Calculated properties

With r²SCAN+rVV10, we obtain for SrSc2Sb (Cmcm) a crystallographic density Dx of 4.30 g/cm³, a ΔE vs. competing phases of 18 meV atom⁻¹, a cohesive energy of the solid of 4.04 eV atom⁻¹ and a D(EF) of 0.38 per eV per atom. With r²SCAN+rVV10, averaged at 300 K, we obtain for B2 O6 Pb1 Sn1 (R-3, #148) an average effective mass of holes of 2.06 m_e. With DFT (r2SCAN), we obtain for Ti2InN (P63/mmc) an average surface energy of the equilibrium crystal shape of 1.71 J m⁻², a largest {hkl} Wulff area fraction of 45 %, a flatness of the Wulff construction of 1, a Wulff shape elongation of 1.15, a degree of sphericity of the equilibrium crystal habit of 0.94 and a formation energy at a particle size of 5 nm of -1.014 eV atom⁻¹. Calculations on HgZn2F6 (Pnma) with r²SCAN+rVV10 yield a crystallographic density Dx of 6.65 g/cm³, a ΔE vs. competing phases of 12 meV atom⁻¹ and a cohesive energy of the solid of 3.30 eV atom⁻¹. Calculations on cubic PSN with hybrid DFT (HSE06) yield a calculated band-gap energy of 3.65 eV. In experiments on Pb2ScNbO6 (alloy, Pm-3m), the band gap is 3.2 eV (optical absorption edge). With our DFT code (r²SCAN), we obtain for (Cu, S)-codoped CdTe (10^19.5 and 10^19 cm⁻³, respectively) grown at 800 °C and an anion share of 1 a log10 of the free hole concentration p in cm⁻³ of 18.85, a log10 of the compensating charge concentration in cm⁻³ of 15.52 and a supersaturation expressed as a chemical potential difference of -0.420 eV. With PBEsol energies in the five-frequency model, we obtain for Sb impurity in Cu at 300 °C and +0.4 GPa (remark: positive pressure is hydrostatic tension) an activation energy for solute diffusion of 1.71 eV. With VASP (PBEsol with hybrid band edges), we obtain for MoSe2:Nb (N_Nb = 10^20 cm⁻³, T_growth = 1100 °C, anion share = 0.7) (remark: in holes, at the solubility limit) a log₁₀ of the upper limit on doping in cm⁻³ of 20.77. With DFT (r2SCAN), we obtain for sodium lanthanum disulfide (Cm, #8) a ΔEf of -2.12 eV atom⁻¹. With DFT (r2SCAN), we obtain for Cu4 Ge4 La3 (Immm, #71) a crystallographic density Dx of 7.32 g/cm³, a ΔE vs. competing phases of 49 meV atom⁻¹, a cohesive energy of the solid of 4.53 eV atom⁻¹ and a D(EF) of 0.29 per eV per atom. Calculations on Ge2TeSeS2 (C2) with r²SCAN+rVV10 yield a magnetic moment per atom of 0.00 μB/atom. With r²SCAN+rVV10, we obtain for Cl2 In1 Tl1 (Fm-3m, #225) a ΔEf of -1.08 eV atom⁻¹. With VASP (RPBE), we obtain for the Pd/Cu/Pt(111) slab with an applied strain of +2% a d-band center relative to the Fermi level of -1.40 eV, a lowest energy of exchange with the subsurface layer of 0.35 eV, a signed deviation of OH from the scaling relation of 0.23 eV and a η(ORR) of 0.660 V. Calculations on Cu3 K3 S2 Se1 (Cmcm, #63) with r²SCAN+rVV10 yield a cell volume per atom of 21.9 Å^3/atom. Calculations on SnS, doped with 10^19.2 cm⁻³ Tl, grown at 450 °C with anion share 0.5 with VASP (PBEsol with hybrid band edges) yield a log10 of the free hole concentration p in cm⁻³ of 19.20 and a log10 of the compensating charge concentration in cm⁻³ of 14.56. With VASP (PBEsol with hybrid band edges), we obtain for hexagonal 4H-SiC with Ga at a doping level of 10^17 cm⁻³ (growth conditions: 1200 °C, anion share 1) (remark: in holes, at the solubility limit) a log₁₀ of the upper limit on doping in cm⁻³ of 14.51. Calculations on Cu8 K3 S6 (C2/m, #12) with DFT (r2SCAN) yield a cell volume per atom of 18.3 Å^3/atom. Measurements on it find a volume of 18.72 Å³/atom (diffraction). Calculations on K1 O3 Rb1 Sn1 (C2/c, #15) with DFT (r2SCAN) yield a cell volume per atom of 18.7 Å^3/atom. With DFT (r2SCAN), we obtain for Ni2 Sb2 Tb1 Zr1 (R3m, #160) a cell volume per atom of 20.1 Å^3/atom. With DFT (PBE), we obtain for L12 NiPt3 a maximum local moment m_max of 0.88 μ_B, a volume magnetization μ0M of 0.00 T, an absolute value of the spin polarization at EF of 0.0 % and a min(E_non-FM) − EFM of -1 meV per magnetic atom. With VASP (PBEsol, Makov-Payne), we obtain for Si-doped AlGaN (89.5% Al, [Si] = 10^17.6 cm⁻³) grown at 1300 °C with Δμ(N) = −1.1 eV a base-10 logarithm of the conduction-band electron density in cm⁻³ of 17.39, a log10 fixed negative charge concentration (cm⁻³) of 16.7 and a donor chemical potential relative to saturation of -0.902 eV. With DFT (r2SCAN), we obtain for Ca2 La1 Nb1 O6 (R3, #146) a crystallographic density Dx of 4.86 g/cm³, a ΔE vs. competing phases of 15 meV atom⁻¹ and a cohesive energy of the solid of 6.50 eV atom⁻¹. Calculations on Se4 Si1 Sr2 (Pnma, #62) with r²SCAN+rVV10 yield a magnetic moment per atom of 0.00 μB/atom. With PET-MAD corrected by r²SCAN+rVV10, by classical dynamics, we obtain for F6 Pb1 Sn1 Sr1 (Aem2, #39) (remark: the mean slope of a curved Arrhenius plot) an Ea for F diffusion (perfect lattice, DFT-corrected MLIP-MD) of 0.41 eV. With r²SCAN+rVV10, we obtain for Mo2 Ru1 Se4 (P-1, #2) a cell volume per atom of 21.2 Å^3/atom. With our DFT code (PBEsol), we obtain for Si: silicon with 3 Si removed, in charge state −2, structure 133777 an E_rel (start = 0) of -1.34 eV. With r²SCAN hyperfine tensor, we obtain for VV⁰ in 3C-SiC with side Ge at (−0.5, +1.4, −1)% strain a carbon-13 dipolar hyperfine constant b at the C1 site of 22.9 MHz. Calculations on indium oxide fluoride (Fddd, #70) with r²SCAN+rVV10 yield a ΔEf of -2.36 eV atom⁻¹. With DFT (r2SCAN), we obtain for Ge2 Li1 N3 (Cc, #9) a calculated band-gap energy of 2.66 eV. Experiment gives Ge2 Li1 N3 (Cmc21) a band gap of 4.16 eV. Calculations on NdAg2Si2 (I4/mmm) with DFT (r2SCAN) yield a crystallographic density Dx of 7.23 g/cm³, a ΔE vs. competing phases of -26 meV atom⁻¹ and a D(EF) of 0.21 per eV per atom. Calculations on Ga3InAs3Sb strained by −1.5% and capped with CdS, anion layer first with HSE06 with PBE spin-orbit shift and PBE potential alignment (remark: positive if it keeps its carrier in the second material) yield a VB offset of 1.29 eV and a conduction-band discontinuity ΔEC of 0.374 eV. With HSE06, with the vacuum from r²SCAN+rVV10, we obtain for the (010) surface of In2AlAsSe3 (Cm) a HSE06 ionisation potential (IP) of 5.80 eV and a hybrid-functional (HSE06) electron affinity at the most stable facet of 4.30 eV.